First-principles data

Calculations on Br substituting for Se in Li3PSeS3 (Cm) (1 in 8) with HSE06 hybrid DFT (remark: doubtful) yield a calculated widest gap near the Fermi level of 1.617 eV.
With r2SCAN meta-GGA, we obtain for double perovskite Ba$_{2}$ScNbO$_{6}$ a calculated widest gap near the Fermi level of 3.254 eV and a calculated gap between filled and empty levels of 3.254 eV.
With HSEsol, we obtain for ordered Bi$_{2}$S$_{1.5}$Te$_{1.5}$ (P1) a calculated widest gap near the Fermi level of 0.816 eV and a calculated gap between filled and empty levels of 0.816 eV. Experiment gives Bi2S1.5Te1.5 (alloy, R-3m) a band gap of 0.2 eV (ARPES at 10-80 K).
Calculations on Hg$_{3}$Zn$_{3}$S$_{5}$Se (P3m1) with HSE06+D3(BJ) yield a calculated widest gap near the Fermi level of 0.560 eV and a calculated gap between filled and empty levels of 0.560 eV.
Calculations on a neutral Se vacancy (site 4 of 6) in CdHgSe2 (P1) (24-atom cell) with PBEsol0 yield a calculated widest gap near the Fermi level of 1.930 eV and a calculated gap between filled and empty levels of 1.930 eV.
With GFN1-xTB (tight binding), we obtain for an As substitutional on Se (next to 3 Mo) in ordered Mo$_{0.5}$W$_{0.5}$Se$_{2}$ (P-6m2) (1 in 16) a calculated widest gap near the Fermi level of 0.622 eV and a calculated gap between filled and empty levels of 0.000 eV. Measurements on Mo0.5W0.5Se2 (monolayer, P63/mmc) find an optical gap of 1.63 eV (monolayer, 12 K, photoluminescence).
With HSE06 hybrid DFT, we obtain for Ga$_{4}$Al$_{2}$SbAs$_{5}$ (P3m1) a calculated widest gap near the Fermi level of 0.567 eV and a calculated gap between filled and empty levels of 0.567 eV.
With DFT (PBE), we obtain for a neutral Pb vacancy (next to 4 S and 2 Te) in Pb3STe2 (I4/mmm) (30-atom cell) a calculated widest gap near the Fermi level of 0.814 eV and a calculated gap between filled and empty levels of 0.000 eV.